Simulation summary

## SnS (Pmn21)
r2SCAN+rVV10 results
density: 4.71 g/cc
energy above the convex hull of competing phases: 53 meV per atom
atomization energy per atom: 3.74 eV atom⁻¹
measured: SnS (Pnma): cohesive energy = 3.53 eV per atom (heats of formation); SnS (orthorhombic, Pnma): density = 5.22 g/cm³ (298 K)

## HoMgCd(30-31) slab (P-62m)
DFT (r2SCAN) results
E_vac − E_F: 3.51 eV

## CuHgSe2(2 1 1) slab (I-42d)
r2SCAN+rVV10 results
γ_surf: 0.48 J/m^2

## KTiIO6 (P312)
DFT (r2SCAN) results
density: 3.77 g/cc
energy above the convex hull of competing phases: -2 meV per atom
atomization energy per atom: 4.31 eV atom⁻¹

## Nb2SnB (P63/mmc)
DFT (r2SCAN) results
E_form: -0.48 eV atom⁻¹

## NiCu3Al6 (P3m1)
DFT (r2SCAN) results
bulk modulus: 125 GPa

## Li12Fe4NbO3(HPO4)3(PO4)4(OH) (P1)
r2SCAN+U results
E_form: -2.33 eV atom⁻¹

## ordered Mg0.125Cd0.875BeGe2P4(1 0 3) slab (I-4)
DFT (r2SCAN) results
remark: may be polar
γ_surf: 0.87 J/m^2

## chromium gallium carbide (Cr2GaC) (P63/mmc)
DFT (r2SCAN) results
average volume per atom: 11.9 Å³ per atom

## ScWN3 (R3c)
hybrid DFT (HSE06) results
calculated smallest valence-to-conduction band separation at the same k-point: 2.51 eV
calculated E_gap with SO coupling: 2.34 eV

## NbW2Mo (Immm)
DFT (r2SCAN) results
density: 14.20 g/cc
energy above the convex hull of competing phases: 9 meV per atom
atomization energy per atom: 7.08 eV atom⁻¹
DOS at the Fermi level: 0.40 per eV per atom

## Hf3Os3GeSb2 (P-62m)
DFT (r2SCAN) results
magnetic moment per atom: 0.00 μB per atom

## Bi4O3(BO3)2 (P21/c)
DFT (r2SCAN) results
r2SCAN electronic dielectric constant: 5.00

## Ta3Ge (P42/n)
DFT-LDA results
modulus of rigidity: 84 GPa
modulus of elasticity: 224 GPa

## Ti2Rh3Cu (P4/mmm)
DFT (r2SCAN) results
E_form: -0.70 eV atom⁻¹

## hetaerolite (zinc manganite)
r2SCAN+U results
E_form: -1.97 eV atom⁻¹
measured: formation enthalpy = -1337 kJ/mol (hetaerolite, 298.15 K)

## huanzalaite (magnesium tungstate), (0 1 0) surface, atoms: as cut, against: InP
band alignment (HSE06, as a correction to r2SCAN+U) results
HSE06 conduction band offset relative to InP: 1.95 eV
HSE06 valence band offset (hole barrier) from InP: 1.56 eV
minimum band offset relative to InP (HSE06): 1.56 eV

## C14 SrMg2
DFT (r2SCAN) results
average volume per atom: 31.4 Å³ per atom
measured: volume = 31.40 Å³/atom (diffraction)

## Sr2CaAlO4F (Ima2), (101) surface
DFT (r2SCAN) results
remark: may be polar
γ_surf: 1.60 J/m^2

## SbSiTe3 (R-3)
DFT (r2SCAN) results
density: 5.18 g/cc
energy above the convex hull of competing phases: -22 meV per atom
atomization energy per atom: 2.95 eV atom⁻¹

## ordered NiGe0.75Si0.25(0 0 1) slab (P21/m), spin-restricted
DFT (r2SCAN) results
E_vac − E_F: 4.54 eV

## CaAg3In2 (C2/m)
DFT (r2SCAN) results
calculated band gap: 0.00 eV

## TmGaS3 (Ama2), neutral vacancy on the S sublattice (VS)
HSE06+D3 results
remark: 4f moments left out
vacancy-induced change in total magnetic moment: 0.00 Bohr magnetons

## Ba3Ni2O7 (I4/mmm)
DFT (r2SCAN) results
average volume per atom: 13.5 Å³ per atom

## Sr7MgNb16O32 (Cm)
r2SCANh results
calculated band gap: 1.81 eV

## HP-Bi2O3 (P31c)
hybrid DFT (HSE06) results
calculated band gap: 2.63 eV
measured: Bi2O3 (α, monoclinic, P21/c): band gap = 2.8 eV

## YHgIn(10-11) slab (P-62m)
DFT (r2SCAN) results
γ_surf: 1.03 J/m^2

## ordered Hf0.25Zr0.75(20-21) slab (P63/mmc)
DFT (r2SCAN) results
E_vac − E_F: 3.81 eV

## Sc5AsSe4 (Immm)
DFT (r2SCAN) results
modulus of rigidity: 49 GPa
modulus of elasticity: 125 GPa

## Ca5Al2Sb6(0 4 1) slab (Pbam)
the study of adsorption in HSE06+D4 (starting from r2SCAN's structures) results
E_ads of CO (HSE06+D4): -0.36 eV

## Sr3MoO6 (R-3), S interstitial (S_i)
the study of a defect (r2SCAN, against HSE06's band edges) results
E_form (mid-gap Fermi level, growth conditions favoring the defect): 1.81 eV
midgap interstitial formation energy E_form relative to the elemental phase: 0.43 eV

## ilmenite-type CuVO3 (R-3), N on the O site (N_O)
r2SCAN, against HSE06's band edges results
energy separation between the deepest defect level and the nearest band edge: 0.07 eV
dopant acceptor ionisation energy from the valence-band edge: 0.07 eV